First-principles data

Formula  Space group  System  Functional  Remark  Result  experiment
MnN  I4/mmm  -  vdW-DF-cx  -  density of states within about 0.4 eV of the Fermi level 0.535 states/eV per atom; largest spin moment on one atom 2.947 μB  MnN (theta-MnN, tetragonally distorted NaCl type, I4/mmm): ordered moment = 3.3 μB (for Mn, 300 K, neutron powder diffraction)
CdGaSbS  R3m  -2.4% biaxial strain in the (11-20) plane  PET-MAD-S 1.6 (machine-learned potential)  -  volume 26 Å³ per atom  -
Zr4RuCu  P4/mmm  -  DFT (PBEsol)  -  resistivity times mean free path, ρλ (in the basal plane) 10.43 10⁻¹⁶ Ω m²; resistivity times mean free path, ρλ (along c) 32.83 10⁻¹⁶ Ω m²; Poisson's ratio (Hill average) 0.312; longitudinal speed of sound in a polycrystal 5.150 km/s; transverse speed of sound in a polycrystal 2.693 km/s; elastic Debye temperature 338.1 K  -
α-GeSe  -  -1% biaxial strain in the (001) plane  r2SCAN+rVV10  -  longest distance from Se to its first shell of neighbours 2.562 Å; strain normal to the (001) plane 1.262 %  -
Ag2ScInS4  I-4  -  r2SCAN+rVV10  -  volume 24 Å³ per atom  -
In3GaPSb3  Amm2  -  SCAN+rVV10  -  volume 31 Å³ per atom  -
MnNi2Al  Fm-3m  -  HISS  doubtful  lowest optical phonon at the zone centre (negative if imaginary) 234.1 cm⁻¹  -
PH4Br  P4/nmm  +4.5% shear strain between [100] and [001]  r2SCAN+D3(BJ)  -  lowest optical phonon at the zone centre (negative if imaginary) 61.68 cm⁻¹  -
Ag2HgGeTe4  I-4  -  MACE-MPA-0 (machine-learned potential)  -  shear modulus (Hill average) 11.13 GPa; Young's modulus (Hill average) 30.01 GPa; elastic constant C11 43.74 GPa; elastic constant C12 28.49 GPa; elastic constant C13 28.78 GPa; elastic constant C33 38.70 GPa  -
WZrSiGe  Pmm2  -  vdW-DF-cx  -  theoretical band gap 0.0 eV  -
V6WSn  Pm-3  on the lattice of V6WGe  HSE12  -  density of states within about 0.2 eV of the Fermi level 0.439 states/eV per atom  -
Ag2In4Ni2BiSb3  C2  -  MACE-MPA-0 (machine-learned potential)  doubtful: the cells may differ in a second way, such as a distortion that only some of them made, so their differences needn't come from the stated change  highest zone-centre vibration of the computed cell 150.6 cm⁻¹  -